Computed values

r²SCAN run on tetragonal TaCoNiSi2 in I-4m2 (remark: doubtful: it includes the strain energy of another functional's geometry) finished: ΔEf = -0.44 eV/atom
HSE06@PBE run on monoclinic In2GeHfO7 in Cm, biaxially strained by +3% in the (001) plane, cell otherwise fixed finished: theoretical lowest direct bandgap = 3.808 eV
HSEsol run on rhombohedral AgCrS2 in R3m finished: highest spin magnetic moment among all atomic sites = 2.779 μ_B; vs measured: ordered moment 2.66 μB (for Cr, at 1.5 K, by neutron diffraction, on a powder)
MACE-MPA-0 (machine-learned potential) run on tetragonal Rb2SnCl6 in P4/mnc finished: volume = 31.8 Å³ per atom; vs measured: Rb2SnCl6 (Fm-3m): volume 28.94 Å³/atom (diffraction)
GGA-PBEsol run on tetragonal ZrOS in P4/nmm, under uniaxial strain of +3% in the [110] direction, other dimensions fixed finished: mh* (harmonic average over directions) = 0.459 m₀, E_strain = 10.84 meV/atom, applied uniaxial stress (σ > 0 for tension) = 8.571 GPa
GGA-PBE run on rhombohedral YAgOTe in R3m (remark: doubtful: it includes the strain energy of another functional's geometry) finished: ΔEf = -1.39 eV/atom
SevenNet-l3i5 (machine-learned potential) run on orthorhombic Fe4O3F5 in Amm2, under uniaxial strain of -2.25% in the [010] direction, other dimensions fixed finished: E_strain = 2.768 meV/atom, applied uniaxial stress (σ > 0 for tension) = -3.261 GPa
r²SCAN run on cubic CoFe2O4 in Fd-3m, biaxial ε∥ = -3%, (001) plane finished: highest spin magnetic moment among all atomic sites = 4.128 μ_B
rSCAN run on rhombohedral Tl3AsSe3 in R3m finished: ΔEf = -0.38 eV/atom
PBE0@PBE run on rhombohedral AsSbSeTe2 in R3m (remark: doubtful: the step to a band edge, which was taken from another method's bands, may not hold here) finished: theoretical lowest direct bandgap = 0.560 eV
GGA-PBEsol run on HfPtSe2Te2, isolated sheet, strained -1.5% along both in-plane axes (remark: doubtful) finished: work function = 4.63 eV
GW (G0W0 from PBE) run on cubic GaAs, +1.5% shear deformation between [110] and [001] finished: theoretical lowest direct bandgap = 0.926 eV; vs measured: unstrained GaAs (F-43m): band gap 1.42 eV (298 K, direct)
Tersoff (force field) run on trigonal SiGe in P-3m1, -4.5% strain applied along the [0001] axis finished: lowest q = 0 optical phonon frequency ν_opt (minus sign if imaginary) = 77.52 1/cm
r²SCAN run on rhombohedral KLiTa2O6 in R32, pressurized to 2 GPa finished: volume = 11.9 Å³ per atom
EAM (force field) run on fcc Ni finished: Hill shear modulus = 83.92 GPa, modulus of elasticity (Hill average) = 218.1 GPa, elastic modulus C11 = 241.2 GPa, elastic modulus C12 = 151.2 GPa, elastic modulus C44 = 127.3 GPa, VRH Poisson's ratio = 0.299; vs measured: shear modulus 77 GPa, Young's modulus 200 GPa (fcc), C11 250 GPa (298 K), C12 153 GPa (fcc), C44 118 GPa (fcc, single crystal), Poisson's ratio 0.31 (polycrystal, 295 K)
GGA-PBEsol run on cubic HfRh3 in Pm-3m finished: ΔEf = -0.76 eV/atom
PBE+U run on trigonal Gd2Co5Si8 in P-3m1 finished: lattice constant a = 3.886 Å, lattice parameter c = 16.30 Å
HSE03 run on trigonal ScGe2SbTe5 in P3m1, biaxial ε∥ = +3%, (0001) plane finished: theoretical bandgap energy = 0.49 eV
PET-OMAD-S (machine-learned potential) run on tetragonal HfPbGe2 in P-4m2 finished: ΔEf = 0.41 eV/atom
GGA-PBE run on NaTlSn2As4 in I-4, at 3 GPa finished: lattice constant a = 6.258 Å, lattice parameter c = 11.84 Å, D_calc = 5.477 g cm⁻³, mean distance to the closest neighbouring atom = 2.634 Å, average distance from the Na site to its 4 nearest neighbors = 2.682 Å
MACE-MPA-0 (machine-learned potential) run on tetragonal VNbO4 in P-4m2 finished: lowest q = 0 optical phonon frequency ν_opt (minus sign if imaginary) = 72.19 1/cm
GGA-PBE run on trigonal Ge7C in P3m1, biaxial ε∥ = -1.6%, (0001) plane (remark: doubtful: the k-mesh, or the interpolation on it, may be too coarse) finished: average DOS within approximately ±0.2 eV of the Fermi level = 0.094 states/eV per atom
r²SCAN run on orthorhombic Ag2PbGeS4 in Ama2 finished: theoretical bandgap energy = 1.72 eV; vs measured: band gap 1.68 eV (orthorhombic)
DFT-LDA run on orthorhombic Pt10HgPbSi2 in Pmmm, biaxial ε∥ = -1.5%, (100) plane finished: theoretical bandgap energy = 0.00 eV
r²SCAN run on cubic KTaO3, biaxially strained by +2.4% in the (111) plane, cell otherwise fixed (remark: doubtful: the result may have an error that comes from the set-up or the analysis) finished: electron effective mass = 0.44 m₀; vs measured: unstrained KTaO3 (perovskite, Pm-3m): electron mass 0.8 m_e (density-of-states, Seebeck coefficient)
RPBE run on YRu2Si2 in I4/mmm, at 4 GPa finished: volume = 16.6 Å³ per atom
GGA-PBEsol run on B1 TaC finished: volume = 10.9 Å³ per atom; vs measured: volume 11.04 Å³/atom (diffraction)
GGA-PBE run on tetragonal MnFe in P4/mmm (remark: doubtful) finished: ρ0λ within the basal plane = 4.376 10⁻¹⁶ Ω m², ρλ along the c-axis = 4.741 10⁻¹⁶ Ω m²
MACE-MPA-0 (machine-learned potential) run on LiAg2 in Fd-3m, -1% biaxial strain in the (001) plane finished: volume = 20.1 Å³ per atom
r²SCAN run on rhombohedral InAl4Sb5 in R3m, pressurized to 3 GPa finished: volume = 29.1 Å³ per atom
GGA-PBEsol run on rhombohedral LaCrO3 (remark: doubtful: it includes the strain energy of another functional's geometry) finished: ΔEf = -2.84 eV/atom; vs measured: LaCrO3 (Pnma): formation enthalpy -1536 kJ/mol (298.15 K, from solid-state cell emf measured at 875-1175 K)
r²SCAN run on trigonal InGa5As6 in P3m1 finished: Debye temperature from elastic constants = 324.7 K